Computed values

| Compound | Space group | Case | experiment | Theory | Remark | Calculated Eg (direct) [eV] |
|---|---|---|---|---|---|---|
| F2OTi | P4/mmm | pressurized to 4.5 GPa | - | PBEsol | - | 2.024 |
| CdTe3Zn2 | P3m1 | - | - | GW (G0W0@PBE) | - | 1.666 |
| Cs2S | P63/mmc | on the lattice of Cs2Se | - | B3LYP | - | 3.435 |
| O3ScY | R-3c | - | - | r2SCAN | - | 3.930 |
| marcasite-type FeP2 | Pnnm | biaxially strained by +4.5% in the (001) plane | - | GW (G0W0@PBE) | - | 0.837 |
| Mg3Sc2N4 | C2/c | - | - | revTPSS | - | 1.713 |
| Sn3Ge3N8 | R3 | - | - | PBEsol | - | 0.654 |
| pyrochlore Lu2Hf2O7 | Fd-3m | - | - | r2SCAN | - | 3.072 |
| O3SrZr | P4mm | pressurized to 6 GPa | - | PBE | - | 3.692 |
| wurtzite InP | P63mc | - | InP (P63mc): band gap = 1.42 eV (nanostructure, 300 K, photoluminescence) | HSE06 | - | 1.328 |
| In3Se2S | - | sheet, +1.5% biaxial strain in its plane | - | HSE06@PBE | - | 2.093 |
| AsNbPTa | Pc | biaxially strained by +1.6% in the (010) plane | - | PBE | doubtful: the gap is so narrow that the bands may be crossed or inverted | 0.129 |
| LaOS | Cmce | under uniaxial strain of +1.5% in the [100] direction | - | r2SCAN0 | - | 3.991 |
| rock-salt BaTe | - | under uniaxial strain of +1.2% in the [001] direction | - | PBEsol | - | 1.786 |
| AlGa2InO6 | R3 | +1% strain along the [1-100] axis, no transverse cell relaxation | - | HSE06@PBE | - | 4.436 |
| Al4GaIn2Sb7 | Imm2 | - | - | LAK | - | 0.940 |